C4H4As8 (space group P21/c, No. 14) (at a pressure of 6 GPa) was studied in r2SCAN+D3(BJ), where its a-axis length equals 8.372 Å, its cell parameter along the b axis equals 5.748 Å, its c-axis lattice parameter equals 11.44 Å, its mass per unit volume equals 4.698 g cm⁻³, its average nearest-neighbor distance ⟨dNN⟩ equals 1.617 Å and its shortest As–X distance (X in the first shell) equals 1.913 Å.

Np (neptunium) (space group P4/nmm, No. 129) ((001) in-plane biaxial strain of +3.6%, no out-of-plane cell relaxation) was studied in r2SCAN, where its density of states within about 0.2 eV of the Fermi energy equals 2.445 states/eV per atom, its average electron speed at the Fermi level equals 1.856 10⁵ m/s, its strain energy per atom equals 84.52 meV atom⁻¹ and its average in-plane normal stress (+ tensile, − compressive) equals 18.24 GPa.

Ti3VS3Se5 (space group P3m1, No. 156) was studied in GAM (remark: doubtful: it includes the strain energy of another functional's geometry), where its enthalpy of formation equals -0.50 eV/atom.

Within rSCAN, MgY2Ag intermetallic (space group P4mm, No. 99) is found to have a density of states within about 0.2 eV of the Fermi energy of 1.234 states/eV per atom and an average electron speed at the Fermi level of 2.551 10⁵ m/s.

Within MS-PBEl, La2Pd4Al3Si (space group P-4m2) is found to have an enthalpy of formation of -0.91 eV/atom.

B11 TiAg (space group P4/nmm, No. 129) (+1.6% uniaxial deformation along [110]) was studied in PBEsol, where its density of states within about 0.2 eV of the Fermi energy equals 0.450 states/eV per atom, its strain energy per atom equals 0.879 meV atom⁻¹ and its σ (uniaxial, tension positive) equals 1.163 GPa.

Within optB88-vdW, Al2PoTe2 (space group Imm2, No. 44) is found to have a CBM effective mass of 0.12 m₀.

ordered Sc2P0.5As0.5Bi (space group P2/m, No. 10) ((010)-plane biaxial strain: -3%) was studied in MACE-MPA-0 (machine-learned potential), where its strain energy per atom equals 19.04 meV atom⁻¹ and its average in-plane normal stress (+ tensile, − compressive) equals -4.641 GPa.

Within PET-OMat-S+D3(BJ) (machine-learned potential), Cu2HgSiS2Se2 (space group Fmm2, No. 42) is found to have an enthalpy of formation of -0.35 eV/atom.

Within MACE-MPA-0 (machine-learned potential), V7Ru intermetallic (space group I4/mmm, No. 139) is found to have a B0 of 215 GPa.

Within PET-MAD-S 1.6 (machine-learned potential), ScAuSn intermetallic (space group Pnma, No. 62) is found to have a shear modulus (VRH average) of 25.46 GPa, a VRH Young's modulus of 69.92 GPa, a relative energy vs. the P-62m polymorph of -6.09 meV atom⁻¹, a Poisson's ratio (Hill) of 0.373, a longitudinal wave speed cL in a polycrystal of 3.658 km/s and a transverse elastic wave velocity in the polycrystal of 1.645 km/s.

Ta2W2Ir intermetallic (space group I4/mmm, No. 139) was studied in LDA, where its density of states within about 0.2 eV of the Fermi energy equals 0.709 states/eV per atom.

the magnesium chromium oxide Mg3CrO6 (space group R3, No. 146) was studied in DD-r2SCANH, where its computed band gap equals 1.70 eV.

the aluminum cobalt fluoride AlCoF6 (space group R-3, No. 148) was studied in PBEsol, where its enthalpy of formation equals -2.61 eV/atom.

Within r2SCAN, monoclinic ferric niobate (space group P2/c, No. 13) is found to have a magnetic moment per atom of 0.83 μ_B/atom.

MoSi2-type Au2Al (space group I4/mmm) was studied in HSE06, where its density of states within about 0.2 eV of the Fermi energy equals 0.205 states/eV per atom and its average electron speed at the Fermi level equals 13.30 10⁵ m/s.

Within LDA, the strontium chromium oxide SrCr2O5 (space group P21/m, No. 11) (lattice fixed to that of SrV2O5) is found to have a density of states within about 0.4 eV of the Fermi energy of 0.463 states/eV per atom, a spin polarisation in the vicinity of the Fermi level of 11.16 % and a maximum local spin moment of 1.873 μ_B.

Within PBEsol, TaNb2Mn3 intermetallic (space group I4/mmm, No. 139) (I4/mmm site ordering, fraction of unlike pairs = 56%) is found to have a volume of 13.9 Å³/atom.

Within LAK, wurtzite CdSe (space group P63mc) is found to have a harmonic average of the effective mass of holes over crystal directions of 0.324 m₀. Measurements on it find a hole mass of 0.6 m_e (density-of-states).

Within r2SCAN, the hafnium niobium sulfide HfNbS4 (space group P-3m1, No. 164) (lattice fixed to that of HfNbSe4) is found to have a density of states within about 0.4 eV of the Fermi energy of 0.384 states/eV per atom.

γ-selenious anhydride (space group Pmc21, No. 26) (applied [001]–[100] shear of +5.4%) was studied in TASK, where its computed Eg (direct) equals 4.789 eV.

Within MACE-MPA-0 (machine-learned potential), YNiLi intermetallic (space group Pmma, No. 51) (remark: doubtful: it relaxed to a cell whose proportions differ from the given one's by over 8%; without LO-TO splitting) is found to have a highest-frequency Γ mode without LO–TO splitting of 360 cm-1.

Within AM05, the zinc lutetium aluminum selenide ZnLuAlSe4 (space group I-4, No. 82) is found to have a volume of 26.7 Å³/atom.

Within PBEsol+DMFT, AlB2-type molybdenum diboride ((11-20)-plane biaxial strain: -3%) is found to have a maximum dynamically screened moment of a d shell in the paramagnetic state of 0.144 μ_B, a highest instantaneous on-site magnetic moment of the d electrons of 1.734 μ_B and a ratio of the quasiparticle effective mass to the band mass of 1.121.

Within PET-MAD-S 1.6 (machine-learned potential), ordered Hf0.5Ti0.5Rh3In2 (space group Amm2, No. 38) ((001)-plane biaxial strain: +2%) (remark: doubtful: it relaxed to a cell whose proportions differ from the given one's by over 8%) is found to have a strain energy per atom of 8.500 meV atom⁻¹ and an average in-plane normal stress (+ tensile, − compressive) of 4.037 GPa.

WRu intermetallic (space group P4/nmm, No. 129) was studied in r2SCAN, where its volume equals 14.9 Å³/atom.

C14H18Br2N2Pd (space group P-1) (at 2 GPa) was studied in r2SCAN+D3(BJ), where its volume equals 9.0 Å³/atom. When C14H18Br2N2Pd (P-1) at ambient pressure is measured, the volume is 10.39 Å³/atom (100 K, diffraction).

Within rSCAN, VS2 (vanadium(IV) sulfide) (space group P42/mnm, No. 136) (applied [001]–[110] shear of +3.38%) is found to have a density of states within about 0.2 eV of the Fermi energy of 0.831 states/eV per atom.

Within HSE06+BSE, SiNH6F (space group R3m, No. 160) (at a pressure of 1 GPa) is found to have a binding energy Eb of the lowest-energy direct exciton of 1.148 eV, an excitation energy of the lowest-lying bright excitonic state of 5.797 eV, an energy at which optical absorption first reaches 10 per micrometre of 5.772 eV, a reflectance (589 nm) of 6.185 % and a refractive index at 589 nm of 1.662.

Within TM, chromium gallium carbide MAX phase is found to have a density of states within about 0.2 eV of the Fermi energy of 0.765 states/eV per atom.

the bismuth iron aluminum oxide Bi2FeAlO6 (space group P4/mmm, No. 123) was studied in PBEsol, where its computed band gap equals 0.00 eV.

Within vdW-DF3-opt2, wolframite InTaO4 (space group P2/c) is found to have a volume of 12.2 Å³/atom. As measured, InTaO4 (P2/c) has a volume of 11.98 Å³/atom (diffraction).